Computed values

## hexagonal diamond Si, (11-20) biaxial strain, ε = +2%
CAM-B3LYP results
calculated smallest valence-to-conduction band gap at the same k-point: 4.386 eV
strain-induced change in total energy: 11.38 meV atom⁻¹
avg. in-plane stress (+ = tension): 4.569 GPa
observed: unstrained Si (phase not stated): smallest direct gap 3.4 eV (4 K)

## Hf<sub>3</sub>S<sub>6</sub>Se<sub>4</sub>Zr<sub>2</sub> [P3m1]
MGGAC results
average electron effective mass: 0.86 m_e

## Hf<sub>2</sub>O<sub>8</sub>SiSn [Cmm2]
DFT (PBEsol) results
remark: without LO-TO splitting
highest phonon wavenumber at q = 0 (without LO–TO splitting): 806 cm-1

## Co<sub>4</sub>HfRh [F-43m], keeping the NbRhCo<sub>4</sub> lattice
hybrid DFT (HSE06) results
density of states N(E) averaged over approximately E<sub>F</sub> ± 0.2 eV: 0.575 states/eV per atom
spin polarization P close to the Fermi level: -31.51 %
largest single-site spin moment (m<sub>max</sub>): 2.052 μ_B

## Al<sub>3</sub>B<sub>2</sub>P<sub>4</sub>Sb [R3m]
MACE-MPA-0 (machine-learned potential) results
K<sub>0</sub>: 81 GPa

## 4H-S<sub>2</sub>Sn [P6<sub>3</sub>mc]
sX-LDA results
calculated smallest valence-to-conduction band gap at the same k-point: 2.038 eV
observed: S2Sn (P-3m1): smallest direct gap 2.88 eV (optical measurement)

## ordered PbSe<sub>0.8</sub>Te<sub>0.2</sub> [R3m]
DFT (LDA) results
V/N: 31 Å³ per atom

## La<sub>3</sub>MnN [P4/mmm]
DFT (PBEsol) results
remark: doubtful
net spin moment: 0.5 μB per atom

## zinc-blende MgSe [F-43m], +0.75% biaxial strain in the (111) plane
QSGW results
calculated smallest valence-to-conduction band gap at the same k-point: 4.891 eV
observed: unstrained MgSe (zinc blende, F-43m): band gap 4.05 eV (300 K)

## NPtV<sub>3</sub> [Pm-3m]
DFT (PBEsol) results
K<sub>0</sub>: 273 GPa

## AsLa<sub>6</sub>P<sub>3</sub>Se<sub>2</sub> [C2], (100) biaxial strain, ε = +1.6%
HISS+SOC results
calculated VBM–CBM gap: 0.0 eV

## C49 Ge<sub>2</sub>Hf
DFT (r2SCAN) results
density of states N(E) averaged over approximately E<sub>F</sub> ± 0.2 eV: 0.269 states/eV per atom

## AlInSe2 [Cm]
PET-OMAD-S (machine-learned potential) results
heat of formation: -0.6 eV/atom

## N<sub>2</sub>Sc<sub>3</sub>Sn<sub>2</sub>Ti [P3m1]
DFT (r2SCAN) results
density of states N(E) averaged over approximately E<sub>F</sub> ± 0.2 eV: 0.387 states/eV per atom

## BCLa<sub>4</sub>Pd<sub>2</sub>Zn<sub>2</sub> [I4/mmm], [100] axis strained uniaxially by +1.2%
PET-MAD-S 1.6 (machine-learned potential) results
remark: without LO-TO splitting
highest phonon wavenumber at q = 0 (without LO–TO splitting): 759 cm-1

## Mg2ScZn6 [P6/mmm]
DFT (LDA) results
V/N: 16 Å³ per atom

## Cd<sub>3</sub>Cl<sub>4</sub>HgTl<sub>4</sub> [I-42m], (001) biaxial strain, ε = -1.2%
r2SCAN-L results
density of states N(E) averaged over approximately E<sub>F</sub> ± 0.4 eV: 0.108 states/eV per atom

## CaPb<sub>4</sub>S<sub>5</sub> [Immm]
DFT (PBEsol) results
remark: doubtful
average high-frequency dielectric constant: 13.44
directionally averaged long-wavelength refractive index: 3.666

## Mg<sub>4</sub>Se<sub>2</sub>SnTe<sub>3</sub> [R3m], (0001) biaxial strain, ε = +1%
DFT (r2SCAN) results
relative change in the (0001) interplanar spacing: -0.687 %

## rhombohedral LaGaO3 [R-3c], at 15 GPa
hybrid DFT (HSE06) results
calculated VBM–CBM gap: 6.2 eV
observed: LaGaO3 (Pnma) at ambient pressure: band gap 4.4 eV

## O<sub>12</sub>Pb<sub>3</sub>Sr<sub>4</sub>Zr [P-1], (010) biaxial strain, ε = -1.6%
HISS results
calculated VBM–CBM gap: 2.9 eV

## As<sub>2</sub>AuIn<sub>3</sub>Te<sub>2</sub> [P-4m2]
DFT (PBEsol) results
V/N: 30 Å³ per atom

## PdV<sub>2</sub> [P4/nmm]
DFT (PBEsol) results
elastic constant C<sub>33</sub>: 254.7 GPa
elastic constant C<sub>44</sub>: 51.14 GPa
intraband plasma frequency ω<sub>p</sub> (isotropic average): 4.582 eV
Drude plasma frequency for light polarized in the basal plane: 5.191 eV
free-carrier plasma energy in the c direction: 3.017 eV
orientationally averaged ρλ figure of merit: 9.063 10⁻¹⁶ Ω m²

## CdPb<sub>3</sub>Te<sub>4</sub> [Pmm2]
DFT (r2SCAN) results
lowest optical phonon frequency at Γ (imaginary shown as negative): 21.82 cm-1